bromellite (beryllium oxide) was studied in MS2, where its formation enthalpy equals -2.85 eV/atom. When it is measured, the formation enthalpy is -609.4 kJ/mol (298 K).

PrNi in Cmcm was studied in r2SCAN+D4, where its formation enthalpy equals -0.22 eV/atom. Measurements on PrNi (Cmcm) find a formation enthalpy of -56.2 kJ/mol, or -0.291 eV/atom (CrB type).

L12 LuPd$_3$ was studied in LAK, where its mean atomic volume equals 17.8 Å³ per atom. As measured, it has a volume of 16.35 Å³/atom (diffraction).

Within r2SCAN+rVV10, corrected for spin-orbit coupling, LaVI$_5$O$_{16}$ in P2$_1$/c is found to have a formation enthalpy of -1.08 eV/atom.